{"compound": "rhombohedral tantalum vanadium nitride (Ta2VN3)", "space_group": "R32", "method": "TM", "cell volume per atom [Å³/atom]": 10.1}
{"compound": "Nb5Mn4Ru", "space_group": "P4/mmm", "method": "GGA-PBEsol", "cell volume per atom [Å³/atom]": 14.2}
{"compound": "wolframite-type MgWO4", "space_group": "P2/c", "lab value": "volume = 10.98 Å³/atom (diffraction)", "method": "HSE", "cell volume per atom [Å³/atom]": 10.9}
{"compound": "orthorhombic intermetallic Rh4Cu3NiAl4", "space_group": "Amm2", "method": "SevenNet-l3i5 (machine-learned potential)", "cell volume per atom [Å³/atom]": 15.9}